Fe3PdPtNi7 [Pmmm, No. 47]
functional: BLYP
density of states N(E) averaged over approximately E_F ± 0.4 eV: 0.902 states/eV per atom
electron spin polarization in an energy window around E_F: -61.62 %
highest spin moment of any atom: 2.934 μB

CH7N7O4 [Pc, No. 7], 4.5 GPa
functional: SCAN+rVV10
average volume per atom: 7.5 Å³/atom
expt.: CH7N7O4 (Pc) at ambient pressure: volume 9.59 Å³/atom (293 K, diffraction)